Zn2TaN3 (C2/m) by HSE06 → calculated VBM–CBM gap 2.08 eV; vs experiment: Zn2TaN3 (alloy, P63mc): band gap 2.4 eV (film, UV-Vis absorption)
CoRh3Bi4P4 (P1, No. 1), under biaxial strain of -3% in the (100) plane, other dimensions fixed by CHGNet 0.3.0 (machine-learned potential) → strain energy 22.87 meV per atom, average in-plane normal stress (+ tensile, − compressive) -6.458 GPa
Ra2Sr2SiGe (P-4m2, No. 115), lattice parameters set to Ba2Sr2SiGe values by r2SCAN → G_VRH 11.90 GPa, Hill-averaged Young's modulus 31.34 GPa, C11 43.77 GPa, C12 28.36 GPa, C13 13.26 GPa
SiH4 (C2/c, No. 15) by LDA → threshold energy for strong absorption (10 per micrometer) 6.414 eV, reflectivity at 589 nm 6.282 %, n at 589 nm 1.669, imaginary refractive index (589 nm) 0.000, n at 193 nm 2.698, imaginary refractive index (193 nm) 0.150
Ti2TaVGe2 (Immm, No. 71) by PBEsol (remark: without LO-TO splitting) → top zone-centre optical mode 342 1/cm
HfSn2PtTe8 (P2/m, No. 10) by r2SCAN+D3(BJ) → formation energy from the elements -0.37 eV per atom
Mo2WPt6Cu3 (Cmmm, No. 65) by EAM (force field) → volume 14.5 Å3/atom
CaCuFeGe2 (I-4m2, No. 119), under biaxial strain of +2.4% in the (001) plane, other dimensions fixed by MN15-L (remark: not the ground state) → net spin moment 0.62 μ_B/atom
Cs3ReO4 (I-42m, No. 121) by HSE06 → calculated VBM–CBM gap 3.00 eV
BaSrLiRuO6 (F-43m, No. 216) by r2SCAN → density 5.720 g/cm³, mean NN distance 2.085 Å, cell length a 7.927 Å, ⟨d⟩ from the Li site to its 6 NNs 2.083 Å
HfFe5 (F-43m, No. 216), -2% (001) biaxial strain by PBEsol → density of electronic states g(E) within roughly 0.2 eV on either side of the Fermi level 0.960 states/eV per atom, spin polarization around the Fermi energy -23.17 %, largest atomic spin magnetic moment 2.737 μB, E_MAE (easy axis > 0) 0.011 meV per atom, MCA energy density (+ easy axis, − easy plane) 0.141 MJ/m³, M_orb for the most magnetic atomic species 0.055 μB
C7H6N2 (P21, No. 4), external pressure of 2 GPa by r2SCAN → average electron effective mass 2.69 m_0
Mn2FePb (P4/mmm, No. 123) by PBEsol+SOC → density of electronic states g(E) within roughly 0.2 eV on either side of the Fermi level 0.803 states/eV per atom, largest atomic spin magnetic moment 2.885 μB, largest orbital moment magnitude on any atom 0.058 μB
C8H6Se2 (P21/c), on the lattice of C8H6S2 by rVV10 (remark: without LO-TO splitting) → top zone-centre optical mode 3176 1/cm
Ru3IrGa4 (R-3m, No. 166) by SevenNet-l3i5 (machine-learned potential) → C44 38.36 GPa, Poisson's ratio (Voigt–Reuss–Hill average) 0.418, isotropic aggregate VP 4.686 km/s, shear sound speed (polycrystalline) 1.763 km/s, Debye temperature (elastic) 247.0 K
W7Ge (I4/mmm, No. 139) by PET-OMat-S (machine-learned potential) → volume 16.0 Å3/atom
AgCuIn2 (P-6m2, No. 187) by LDA (remark: doubtful: it includes the strain energy of another functional's geometry) → formation energy from the elements 0.10 eV per atom
WCr10 (C2/m) by PET-OMat-S (machine-learned potential) → G_VRH 115.2 GPa, Hill-averaged Young's modulus 292.4 GPa, Poisson's ratio (Voigt–Reuss–Hill average) 0.269, isotropic aggregate VP 6.430 km/s, shear sound speed (polycrystalline) 3.615 km/s, Debye temperature (elastic) 522.3 K
V3NbW2Ag2 (Pmm2), at 3 GPa by r2SCAN → volume 15.4 Å3/atom
Au4Cu3 (Immm, No. 71) by PBEsol → lowest optical phonon frequency at Γ (imaginary shown as negative) 48.58 1/cm
Cr2Se3 (P-31c, No. 163) by PBEsol → density of electronic states g(E) within roughly 0.4 eV on either side of the Fermi level 0.364 states/eV per atom, spin polarization around the Fermi energy 71.46 %, largest atomic spin magnetic moment 2.991 μB; vs experiment: Cr2Se3 (R-3): ordered moment 2.6 μB (for Cr, 6.5 K, quoted from the magnetic structure study of Adachi et al.)
ZrSeTe (P1, No. 1) by PET-OMat-S (machine-learned potential) (remark: doubtful: it includes the strain energy of another functional's geometry) → relative energy vs. P21/m ordering 1.858 meV per atom
PtVMoS6 (Cm, No. 8) by r2SCAN+rVV10 → volume 17.8 Å3/atom
BAl3As2P2 (Pm, No. 6) by PBEsol → formation energy from the elements -0.29 eV per atom